Within r2SCAN+U, KCrTi<sub>2</sub>O<sub>6</sub> in P2/m, monoclinic (remark: the magnetic order is undecided) is found to have a maximum local magnetic moment of 2.42 μ_B, a μ_0M_s of 0.00 T and a ferromagnetic stabilization energy relative to the lowest competing magnetic order of 0.0 meV per magnetic atom.

When CaCu2O3 (orthorhombic pseudo-ladder, Pmmn) is measured, the ordered moment is 0.2 μB (single crystal, for Cu, neutron diffraction). CaCu<sub>2</sub>O<sub>3</sub> in Cmmm, orthorhombic was studied in r2SCAN, where its maximum local magnetic moment equals 0.52 μ_B, its μ_0M_s equals 0.00 T and its ferromagnetic stabilization energy relative to the lowest competing magnetic order equals -103 meV per magnetic atom.

Ca<sub>2</sub>Eu<sub>3</sub>Br<sub>4</sub>F<sub>6</sub> in I4mm, tetragonal was studied in r2SCAN+rVV10 (remark: the magnetic order is undecided), where its maximum local magnetic moment equals 6.76 μ_B, its μ_0M_s equals 0.85 T and its ferromagnetic stabilization energy relative to the lowest competing magnetic order equals 0.0 meV per magnetic atom.

MnCrTe<sub>2</sub>I in Pnma, orthorhombic was studied in r2SCAN+rVV10, where its maximum local magnetic moment equals 4.40 μ_B, its μ_0M_s equals 0.00 T and its ferromagnetic stabilization energy relative to the lowest competing magnetic order equals -7 meV per magnetic atom.

Mn<sub>2</sub>PtGa in P4/mmm, tetragonal was studied in r2SCAN, where its maximum local magnetic moment equals 3.94 μ_B, its μ_0M_s equals 0.00 T, its Fermi-level spin polarization magnitude equals 0.0 % and its ferromagnetic stabilization energy relative to the lowest competing magnetic order equals -67 meV per magnetic atom.

GdFe<sub>4</sub>Zn<sub>2</sub>Al<sub>6</sub> in Immm, orthorhombic was studied in r2SCAN, where its maximum local magnetic moment equals 7.14 μ_B, its μ_0M_s equals 0.07 T, its Fermi-level spin polarization magnitude equals 32 % and its ferromagnetic stabilization energy relative to the lowest competing magnetic order equals -6.2 meV per magnetic atom.

MnCo<sub>3</sub>N in Pm-3m, cubic was studied in r2SCAN, where its maximum local magnetic moment equals 3.88 μ_B, its μ_0M_s equals 1.87 T, its Fermi-level spin polarization magnitude equals 15 % and its ferromagnetic stabilization energy relative to the lowest competing magnetic order equals 131 meV per magnetic atom.

Within r2SCAN, D03 FeCo<sub>3</sub> is found to have a maximum local magnetic moment of 2.94 μ_B, a μ_0M_s of 2.24 T, a Fermi-level spin polarization magnitude of 71 % and a ferromagnetic stabilization energy relative to the lowest competing magnetic order of 290 meV per magnetic atom.